HgZn2Co3Zr3 [Amm2, No. 38], -4.5% equibiaxial strain in (001) by DFT-PBEsol => lattice constant a 6.341 Å, lattice parameter b 11.44 Å, cell length c 7.469 Å, density 9.582 g cm⁻³, mean NN distance 2.506 Å, minimum distance from Zr to its nearest neighbors 2.548 Å
RuTi3 [Fm-3m, No. 225], under an applied pressure of 7.5 GPa by PBEsol+DMFT => largest paramagnetic-state d-shell local moment at long times 0.635 μB, largest instantaneous d-shell magnetic moment 1.765 μB, ratio of the quasiparticle effective mass to the band mass 1.363
In6AuNiCoPd [Pm, No. 6], -3% equibiaxial strain in (001) by TM => average DOS within approximately ±0.2 eV of the Fermi level 0.375 states/eV per atom
Cu5Ni2 [R-3m, No. 166] by DFT-r2SCAN => magnetic moment 0.2 μ_B/atom
CaSr3O4 [Cmmm, No. 65] by WC => volume per atom 16 Å³ per atom
VBaO3 [P21/m, No. 11] by MACE-MPA-0 (machine-learned potential) => incompressibility 56 GPa
CoIrTi4 [P4/mmm, No. 123], [100]–[001] shear strain: +1.2% by DFT-r2SCAN => average DOS within approximately ±0.2 eV of the Fermi level 0.548 states/eV per atom, spin polarisation near the Fermi level 4.31 %
Sb4As2SeS2 [P1, No. 1], Cm configuration by HSEsol => calculated E_gap 0.0 eV
Fe2Co3Ge [P-3m1] by DFT-PBEsol => ΔE_f -0.1 eV per atom
Zn2MgCa3N2As2 [Pm, No. 6] by TASK => calculated minimum direct band gap 1.822 eV
SrSiCl6 [Fm-3m, No. 225] by PET-MAD-S 1.6 (machine-learned potential) => ΔE_f -1.7 eV per atom
Ir3Ru2NiBa3As6 [F222, No. 22], +1.2% equibiaxial strain in (100) by DFT-r2SCAN => lattice constant a 5.772 Å, lattice parameter b 12.91 Å, cell length c 17.46 Å, density 8.672 g cm⁻³, mean NN distance 2.633 Å, minimum distance from Ir to its nearest neighbors 2.427 Å
Ag2MgSnSTe3 [Cc], on the lattice of Ag2CdSnSTe3 by DFT-r2SCAN => mean NN distance 2.616 Å, ⟨d_NN⟩ (Mg site, 4-fold coordination) 2.742 Å
V2Ni2O7 [C2/c, No. 15] by DFT-PBEsol (remark: not the ground state) => volume per atom 13 Å³ per atom; vs measured: V2Ni2O7 (P21/c): volume = 11.33 Å³/atom (diffraction)
WMnC2 [P63/mmc, No. 194], in the unit cell of MnWN2 by DFT-PBEsol => mean NN distance 2.078 Å, ⟨d_NN⟩ (C site, 6-fold coordination) 2.107 Å
HfPbLa2O6 [R3, No. 146] by SevenNet-0 (machine-learned potential) => G_Hill 32.29 GPa, VRH Young's modulus 86.50 GPa, elastic stiffness c11 176.3 GPa, elastic stiffness c12 109.2 GPa, elastic stiffness c13 62.13 GPa, elastic stiffness c33 83.59 GPa
ZrB12 [Fm-3m, No. 225], -1% equibiaxial strain in (001) by MACE-MPA-0 (machine-learned potential) => elastic strain energy 1.887 meV atom⁻¹, average in-plane stress (tensile positive) -3.898 GPa
cubic perovskite TlNiF3 [Pm-3m] by DFT-r2SCAN (remark: not the ground state) => magnetic moment 0.4 μ_B/atom; vs measured: TlNiF3 (6H, P63/mmc): saturation moment per atom = 0.084 μB (77 K)
CuCo5MoTa [P4/mmm, No. 123] by r2SCAN+rVV10 => ΔE_f 0.1 eV per atom
N [P42/mnm, No. 136] by B1WC => calculated minimum direct band gap 8.884 eV; vs measured: N2 (Pa-3): optical gap = 8.5 eV (film, 6 K, VUV absorption)
Sr2Si3O8 [C2/m, No. 12] by DFT-PBEsol => volume per atom 11 Å³ per atom
CoFeSi [Pnma, No. 62], biaxially strained by +2.4% in the (010) plane, cell otherwise fixed by N12 => average DOS within approximately ±0.4 eV of the Fermi level 1.165 states/eV per atom, spin polarisation near the Fermi level -35.81 %, maximum local spin moment 1.673 μB
AsTe [Fm-3m, No. 225], uniaxial ε_[001] = +1%, ε_⊥ = 0 by MACE-MPA-0 (machine-learned potential) => elastic strain energy 1.078 meV atom⁻¹, applied uniaxial stress (σ > 0 for tension) 1.309 GPa
GaYN2 [C2/m, No. 12], in the unit cell of YInN2 by rev-vdW-DF2 => calculated E_gap 0.7 eV